Simulation summary

rMS-RPBEl predicts that ScAg3As2O8 [C2/m] has a volume of 14 Å³ per atom. DFT (PBEsol) gives VPdAu [#107] a volume of 15 Å³ per atom. DFT (PBEsol) gives SrPb5Te6 [P-31m] a volume of 34 Å³ per atom. MACE-MPA-0 (machine-learned potential) gives La3AlGa4SnO14 [#143] a volume of 14 Å³ per atom. SevenNet-0 (machine-learned potential) gives Sr3HfFe2O9 [#164] a volume of 13 Å³ per atom. DFT (PBEsol) gives RbTlI2 [#166] a volume of 45 Å³ per atom. PET-OMat-S (machine-learned potential) predicts that CeRuSi3 [#107] has a volume of 18 Å³ per atom. DFT (PBEsol) predicts that ordered Cs0.5K0.5C [#62] has a volume of 26 Å³ per atom. DFT (PBEsol) predicts that In3GaAl2AsSb5 [#1] has a volume of 31 Å³ per atom. HSE06 hybrid DFT predicts that pyrochlore In2Ir2O7 has a volume of 11 Å³ per atom. LDA+U gives PuCl3 [#176] a volume of 23 Å³ per atom. Experiment gives it a volume of 24.99 Å³/atom (diffraction). r2SCAN meta-GGA gives ZrMoO4 [Cmmm] a volume of 12 Å³ per atom. r²SCAN+SOC gives TaRuRhGa [#119] a volume of 15 Å³ per atom. r2SCAN meta-GGA predicts that Hf3TiW4As8 [Cm] has a volume of 18 Å³ per atom. r2SCAN meta-GGA gives MnRh6Al5 [#65] a volume of 13 Å³ per atom. PET-OMat-S+D3(BJ) (machine-learned potential) predicts that ordered GaTe0.5S0.5 [#186] has a volume of 26 Å³ per atom. DFT (PBEsol) predicts that AuCuIn2Sn4 [P2/m] has a volume of 24 Å³ per atom. MACE-MPA-0 (machine-learned potential) gives Sc6InGaAl4N12 [#8] a volume of 13 Å³ per atom. r2SCAN meta-GGA gives Pd4Ag5 [#139] a volume of 16 Å³ per atom. DFT (PBEsol) gives MgAg2Cu [#69] a volume of 16 Å³ per atom. mBEEF predicts that Pt2Co3Cu3 [C222] (remark: doubtful: the cell isn't fully relaxed) has a volume of 12 Å³ per atom. PET-OMat-S (machine-learned potential) predicts that HfTiSi [#129] has a volume of 17 Å³ per atom. r2SCAN meta-GGA predicts that Ti4Mo2CoNi [#139] has a volume of 14 Å³ per atom. SevenNet-l3i5 (machine-learned potential) predicts that NbO2 [#62] has a volume of 13 Å³ per atom. Measurements on NbO2 (I41/a) find a volume of 11.72 Å³/atom (diffraction). SevenNet-l3i5 (machine-learned potential) gives TlI3 [Pnma] a volume of 44 Å³ per atom. r2SCAN meta-GGA gives AgIn5 [#65] a volume of 24 Å³ per atom. PET-MAD-S 1.6+D3(BJ) (machine-learned potential) predicts that ZnInAsSe [#160] has a volume of 25 Å³ per atom. r2SCAN meta-GGA gives Ca2LaNi [#99] a volume of 31 Å³ per atom. HSE06 hybrid DFT gives Cs3Au2I [#15] a volume of 55 Å³ per atom. HSE06 hybrid DFT predicts that ordered AgAlTe0.5Se1.5 [#5] has a volume of 26 Å³ per atom. DFT (PBEsol) gives La2Co2B3C [#1] a volume of 14 Å³ per atom. r2SCAN meta-GGA gives BaLaZn2Si2 [#164] a volume of 25 Å³ per atom.